First-principles data

- Hf2Ag5F13 [P1]: r2SCAN+rVV10 volume 14.0 Å³ per atom
- kotulskite (PdTe) [P63/mmc]: DFT (PBEsol) volume 21.0 Å³ per atom [experimental value: volume = 21.17 Å³/atom (diffraction)]
- Ti2Cu3LiO6 [C2/m]: hybrid DFT (HSE06) volume 11.2 Å³ per atom
- OsSr2O6 [P4_2/mnm]: DFT (r2SCAN) volume 15.7 Å³ per atom
- Na2CuZnAl3Si2 [Imm2]: DFT (r2SCAN) volume 18.7 Å³ per atom
- Al2Nb3Ti2Si2 [Pnma]: DFT (r2SCAN) volume 16.5 Å³ per atom
- RuHfLa2O6 [P2_1/c]: DFT (r2SCAN) volume 13.3 Å³ per atom
- VO2F [P2_1/c]: r2SCAN+U+rVV10 volume 12.3 Å³ per atom
- In3AlSeS5 [P31]: hybrid DFT (HSE06) volume 26.0 Å³ per atom
- SnSO4 [I4_1/amd]: hybrid DFT (HSE06) volume 14.5 Å³ per atom [experimental value: SnSO4 (Pnma): volume = 13.87 Å³/atom (diffraction)]
- Ga2Zn2S5 [P1]: DFT (r2SCAN) volume 20.8 Å³ per atom
- Mo2HfMnZn2Ba6O18 [Immm]: DFT (r2SCAN) volume 13.3 Å³ per atom
- V2SrO6 [Pbcn]: DFT (r2SCAN) volume 12.3 Å³ per atom [experimental value: V2SrO6 (Pnma): volume = 12.49 Å³/atom (diffraction)]
- CdW3TaTi [P4/nmm]: DFT (r2SCAN) volume 17.1 Å³ per atom
- pyrite-type RhSe2: DFT (r2SCAN) volume 18.4 Å³ per atom [experimental value: volume = 17.84 Å³/atom (diffraction)]
- TiSi2O6 [Ibam]: hybrid DFT (HSE06) volume 14.7 Å³ per atom
- Pb2SrBaO6 [Pmn2_1]: DFT (r2SCAN) volume 15.3 Å³ per atom
- Na2InTiP3O12 [Cc]: r2SCAN+rVV10 volume 12.6 Å³ per atom
- Ir2KO4 [Pmmn]: DFT (r2SCAN) volume 15.0 Å³ per atom
- PtPd3Sb4 [C2/m]: OFR2 volume 20.4 Å³ per atom
- TaHf3Sc4N8 [R-3m]: DFT (r2SCAN) volume 11.3 Å³ per atom
- V3Mg2Li4CsSi12O36 [C2]: DFT (r2SCAN) volume 13.2 Å³ per atom
- ZnSi2N2 [Pbca]: DFT (r2SCAN) volume 15.6 Å³ per atom
- HfZrCo2Si8Sb4 [I422]: DFT (r2SCAN) volume 19.1 Å³ per atom